Calculated properties

SevenNet-l3i5 (machine-learned potential) run on orthorhombic Ga2RuNiSc2 (space group Pmma, no. 51), 2 + 2 superlattice finished: volume = 16 A^3/atom
PBEsol+DMFT run on β-Ti3Au (space group Pm-3n) finished: largest paramagnetic-state d-shell local moment at long times = 0.200 μB, maximum instantaneous local moment of a d shell = 1.667 μB, effective mass enhancement = 1.224
DFT (PBEsol) run on tetragonal In2HgS4 (space group I-4, no. 82) finished: volume = 25 A^3/atom; vs measured: In2HgS4 (Fd-3m): volume 22.57 Å³/atom (diffraction)
r2SCAN+D3(BJ) run on SnMgSi2O6, nanosheet finished: E_f = -2.5 eV atom⁻¹